Calculated properties

LaMnSiN (P4/nmm), spins alternating (110) planes / GGA-PBEsol / volume 15.2 Å³/atom
2H-MoTe2 (P63/mmc), +6.75% shear strain between [1-100] and [0001] / HSE06 hybrid DFT / calculated band gap 1.17 eV; vs observed: unstrained MoTe2 (2H, P63/mmc): band gap = 0.88 eV (300 K, infrared measurement at ambient conditions)
NiCoFe (P3m1), on the lattice of RuCoNi / PBEsol+DMFT / largest lasting moment of a d shell in the paramagnet 1.903 μB / largest instantaneous moment of a d shell 2.462 μB / mass enhancement of the quasiparticles 2.845
C7H8Cl2O4 (C2), at 2 GPa / DFT-LDA (remark: doubtful) / mean electron mass 4.52 m_e
ZnCd2MgS4 (P-42m), on the lattice of MgCd2ZnSe4 / r2SCAN meta-GGA / calculated band gap 1.82 eV
Zn3MgCdO5 (P1), -1.2% uniaxial strain along [010] / HSE06 hybrid DFT / calculated smallest direct gap 2.420 eV / energy relative to the unstrained cell 0.648 meV/atom / uniaxial stress, positive in tension -1.256 GPa
Al2W5CN2 (R-3m) / r2SCAN meta-GGA / energy of formation 0.01 eV/atom
CdPd7 (Fm-3m) / GFN1-xTB (tight binding) (remark: without LO-TO splitting) / top optical phonon 190 cm-1